{"formula": "BrRb", "sg": "F-43m", "xc": "DFT-PBEsol", "average high-frequency dielectric constant": 2.054, "long-wavelength refractive index n∞ averaged over polarisation directions": 1.433, "optical birefringence (extraordinary minus ordinary)": 0.000, "experimental value": "BrRb (Fm-3m): refractive index 1.6 (at 351 nm); BrRb (NaCl type, Fm-3m): electronic permittivity 2.34"}
{"formula": "PbFBr", "sg": "P4/nmm", "case": "on the lattice of PbFCl", "xc": "DFT-PBE", "average nearest-neighbor distance [Å]": 2.742, "average distance from the Br site to its 13 nearest neighbors [Å]": 3.364}
{"formula": "AlW", "sg": "Cmmm", "case": "constrained to the TiW lattice", "xc": "DFT-r2SCAN", "min. optical phonon freq. at Γ (imag. as negative) [cm-1]": -67.64}
{"formula": "Fe8HoPb3", "sg": "C2/c", "xc": "DFT-PBE", "E_form [eV atom⁻¹]": 0.31}
{"formula": "S2Ti", "sg": "P-3m1", "case": "constrained to the ZrS2 lattice", "xc": "DFT-r2SCAN", "calculated band gap [eV]": 0.40, "experimental value": "S2Ti (P-3m1): band gap 0.3 eV (give or take 0.1, an indirect gap, at an unstated temperature, by angle-resolved photoemission, on a nearly stoichiometric sample)"}
{"formula": "CoNiRuSi6", "sg": "P3m1", "xc": "PW91", "mean atomic volume [Å3/atom]": 13.9}
{"formula": "CdSe3Zn2", "sg": "P3m1", "case": "P3m1-ordered, unlike-pair fraction 33%", "xc": "MACE-MPA-0+D3(BJ) (machine-learned potential)", "E_form [eV atom⁻¹]": -0.63}
{"formula": "Sc3In2N5", "sg": "C2/m", "xc": "DFT-PBE", "harmonic average of the effective mass of holes over crystal directions [mₑ]": 0.447, "G_Hill [GPa]": 112.6, "Young's modulus (Voigt–Reuss–Hill average) [GPa]": 279.9}
{"formula": "ZrHfSiO6", "sg": "P2", "case": "+1.5% uniaxial strain along [010]", "xc": "DFT (LDA)", "electron effective mass m* [mₑ]": 0.59}
{"formula": "O6PbSrZr2", "sg": "Pmm2", "xc": "MACE-MPA-0+D3(BJ) (machine-learned potential)", "G_Hill [GPa]": 56.30, "Young's modulus (Voigt–Reuss–Hill average) [GPa]": 148.6, "Hill-averaged Poisson ratio": 0.320, "polycrystalline longitudinal sound velocity [km/s]": 5.746, "transverse elastic wave velocity in the polycrystal [km/s]": 2.956, "Debye temperature from elastic constants [K]": 401.6}
{"formula": "Au6CSi2", "sg": "P-62m", "xc": "DFT-PBEsol", "density [g/cm3]": 14.19, "cell length a [Å]": 7.797, "lattice parameter c [Å]": 2.778}
{"formula": "Ga2AlN3", "sg": "P3m1", "xc": "DFT (LDA)", "elastic stiffness c33 [GPa]": 429.9, "elastic stiffness c44 [GPa]": 98.63}
{"formula": "ordered Hf0.5Zr0.5Si0.5Ge0.5Te4", "case": "two-dimensional crystal, uniaxial strain of -1% parallel to the shortest primitive vector", "xc": "DFT-PBE", "harmonic average of the effective mass of holes over crystal directions [mₑ]": 0.197, "ΔE vs. the undeformed cell [meV atom⁻¹]": 0.779, "uniaxial stress (tension positive) [N/m]": -0.684}
{"formula": "ordered GaTe0.5Se0.5", "case": "two-dimensional crystal, +2% equibiaxial in-plane strain", "xc": "DFT-HSE06", "remark": "doubtful", "electron affinity χ [eV]": 4.09}
{"formula": "MoHfP2", "sg": "P-3m1", "xc": "optB88-vdW", "mean atomic volume [Å3/atom]": 16.3}
{"formula": "MgV2O5", "sg": "Cmcm", "xc": "DFT-r2SCAN", "max. atomic spin moment ms [μB]": 1.040}
{"formula": "ordered KTa0.5Nb0.5O3", "sg": "P4/mmm", "case": "+1.2% shear deformation between [100] and [001]", "xc": "DFT-PBEsol", "remark": "doubtful", "harmonic average of the effective mass of holes over crystal directions [mₑ]": 1.456}
{"formula": "Co3RuSi4", "sg": "R3", "xc": "MACE-MPA-0 (machine-learned potential)", "E_form [eV atom⁻¹]": -0.61}
{"formula": "BrFRb2", "sg": "P4/mbm", "case": "[100] axis strained uniaxially by +0.5%", "xc": "DFT-PBE", "electron effective mass m* [mₑ]": 0.42}
{"formula": "Mn4N", "sg": "Pm-3m", "xc": "DFT-r2SCAN", "remark": "doubtful: it includes the strain energy of another functional's geometry", "E_form [eV atom⁻¹]": 0.05, "experimental value": "formation enthalpy -130.5 kJ/mol (298 K)"}
{"formula": "HfW2N3", "sg": "P-3m1", "xc": "PET-OMAD-S (machine-learned potential)", "remark": "without LO-TO splitting", "maximum zone-center phonon frequency (no LO-TO splitting) [cm-1]": 627}
{"formula": "ordered Ta1.5Nb1.5VN4", "sg": "P3m1", "case": "[11-20] axis strained uniaxially by -2%", "xc": "MACE-MPA-0 (machine-learned potential)", "mean atomic volume [Å3/atom]": 10.4}
{"formula": "ordered PbSe0.6Te0.4", "sg": "C2/m", "case": "under biaxial strain of -1% in the (001) plane", "xc": "DFT-PBEsol", "cell length a [Å]": 14.49, "b lattice parameter [Å]": 4.369, "lattice parameter c [Å]": 10.88, "density [g/cm3]": 8.473, "average nearest-neighbor distance [Å]": 3.070, "min. Se–1NN distance [Å]": 3.034}
{"formula": "TaTe4Zr", "sg": "P-3m1", "case": "[11-20] axis strained uniaxially by -1.5%", "xc": "rev-vdW-DF2", "calculated band gap [eV]": 0.00}
{"formula": "1T-Se2Ta", "sg": "P-3m1", "case": "under biaxial strain of -1.5% in the (0001) plane", "xc": "rev-vdW-DF2", "average DOS within approximately ±0.2 eV of the Fermi level [states/eV per atom]": 0.495, "mean Fermi velocity ⟨vF⟩ [10⁵ m/s]": 5.539, "ΔE vs. the undeformed cell [meV atom⁻¹]": 4.578, "average in-plane stress (tensile positive) [GPa]": -2.309}
{"formula": "AuCs2O6Pt", "sg": "Fm-3m", "xc": "SevenNet-l3i5 (machine-learned potential)", "min. optical phonon freq. at Γ (imag. as negative) [cm-1]": -80.33}
{"formula": "Cu4Cd4AsP3", "sg": "P-43m", "case": "on the lattice of Cu4Zn4AsP3", "xc": "DFT-PBE", "average nearest-neighbor distance [Å]": 2.474, "average distance from the Cd site to its 10 nearest neighbors [Å]": 2.718}
{"formula": "MgO6PbSc2", "sg": "P-6m2", "xc": "DFT (LDA)", "electron effective mass m* [mₑ]": 0.57}
{"formula": "ordered In0.25Ga0.75Se0.75S0.25", "sg": "P3m1", "case": "under 3 GPa", "xc": "r²SCAN+D3(BJ)", "harmonic average of the effective mass of holes over crystal directions [mₑ]": 0.267}
{"formula": "Cu2O7V2", "sg": "C2/m", "xc": "CHGNet 0.3.0 (machine-learned potential)", "mean atomic volume [Å3/atom]": 14.8, "experimental value": "Cu2O7V2 (Fdd2): volume 12.71 Å³/atom (diffraction)"}
{"formula": "BGaP2", "sg": "P3m1", "case": "under biaxial strain of +1.6% in the (0001) plane", "xc": "GLLB-SC", "calculated band gap [eV]": 0.95}
{"formula": "hcp Y", "sg": "P63/mmc", "case": "under biaxial strain of +2.4% in the (0001) plane", "xc": "DFT-PBEsol", "min. optical phonon freq. at Γ (imag. as negative) [cm-1]": 94.64}